complex of a 4-fold coordinated vacancy with neighboring Sn and Al atoms in Y2O3 for Δμ(O) = −3 eV was studied in VASP (PBEsol, Makov-Payne), where its thermodynamic trap depth for the first electron equals 2.52 eV and its optical ionization energy of the first trapped electron equals 3.83 eV. Within r2SCAN meta-GGA, RuNb3 (Pm-3n, #223) is found to have a formation energy of -0.24 eV per atom. Within r2SCAN+rVV10, Ba3SbO (Pm-3m, #221) is found to have a net magnetization of 0.00 μB/atom. Within HSE (33% exact exchange) defect and phase energies in mass action, GaP, doped with 10^17.35 cm⁻³ Mg, grown at 1000 °C with anion share 0.75 is found to have a dopant supersaturation of -0.596 eV. the Hg recoil in GaAs was studied in VASP (LDA), where its displacement energy Ed equals 8.80 eV, its minimum incident electron energy to displace an atom equals 530 keV, its vacancy–interstitial pair formation energy equals 3.86 eV and its barrier height for the return path equals 0.125 eV. Within r2SCAN meta-GGA, TaAsS2 (R-3m, #166) is found to have a formation energy of -0.88 eV per atom. NiPr2As2 (P63/mmc, #194) was studied in r2SCAN meta-GGA (remark: 4f moments left out), where its net magnetization equals 0.00 μB/atom. Be2PoTe (I-42d, #122) was studied in r2SCAN+rVV10, where its net magnetization equals 0.00 μB/atom. Within Tsu-Esaki tunnelling with the PBEsol/HSE06 barrier and PBEsol band mass, the HfN gate on 2.6 nm HfO2 with a 0.5 nm SiO2 interfacial layer (2 C + 1 N in the O plane, 2 atom(s) missing from the 2nd plane) is found to have a log10 of the gate leakage J_leak of -4.29 A/cm². Within G₀W₀@r2SCAN (with r2SCAN's spin-orbit coupling added), double perovskite caesium sodium bismuth chloride is found to have a calculated min. direct gap (G0W0, incl. SOC) of 5.52 eV and a calculated G0W0+SOC direct–fundamental gap difference of 0.31 eV. Mg2TlNaCl6 (P-31m, #162) was studied in r2SCAN+rVV10, where its formation energy equals -1.99 eV per atom. The (001) surface plane of ThNBr (thorium nitride bromide) (P4/nmm, #129) was studied in r2SCAN+D4, where its E_vac − E_VBM equals 6.18 eV. Within r2SCAN meta-GGA, K2SbF5 (Cmcm) is found to have a net magnetization of 0.00 μB/atom. Ni4YCa (F-43m, #216) was studied in r2SCAN meta-GGA, where its highest magnetic moment on any atom equals 0.11 Bohr magnetons, its μ0M equals 0.04 T and its absolute spin polarisation at the Fermi level equals 28 %. ThTc2 (R-3m) was studied in DFT (PBE), where its density equals 12.12 g/cm3, its cohesive energy Ec equals 6.79 eV per atom and its total density of states (TDOS) at EF equals 1.31 per eV per atom. Within r2SCAN meta-GGA, AlCdFe3B3 (Cmcm, #63) is found to have a density of 6.64 g/cm3, an energy above the convex hull of competing phases of 92 meV atom⁻¹, a cohesive energy Ec of 4.82 eV per atom and a total density of states (TDOS) at EF of 0.41 per eV per atom. La3Fe2H13 (R-3m) was studied in r2SCAN meta-GGA, where its calculated band-gap energy equals 1.94 eV. Within r2SCAN+rVV10, TiGe2N4 (P-3m1) is found to have an atomic volume of 11.2 A^3/atom. Within our DFT code (PBEsol), Si: silicon with 1 B added and 3 Si removed, structure 5f54f8 is found to have a total energy change from the initial state of -1.48 eV. Fe2AsS3 (P21, #4) was studied in r2SCAN meta-GGA, where its density equals 5.54 g/cm3, its energy above the convex hull of competing phases equals 75 meV atom⁻¹ and its cohesive energy Ec equals 3.88 eV per atom. Within r2SCAN meta-GGA, Ga4V (Im-3m, #229) is found to have a net magnetization of 0.17 μB/atom. Within r2SCAN+rVV10, DyNa2Cl5 (P21/c, #14) is found to have an atomic volume of 26.5 A^3/atom. Within DD-r2SCANH with spin-orbit coupling, vacancy-ordered double perovskite cesium hexachlorotellurate(IV) (Fm-3m, #225) is found to have a calculated band-gap energy of 4.26 eV. Experimentally, it has an optical gap of 2.51 eV (powder, optical absorption edge). ZnSnF6 (zinc hexafluorostannate) (R-3, #148) was studied in r2SCAN+U, scaled to measurement, where its Mn²⁺ luminescence energy from r2SCAN+U equals 2.20 eV.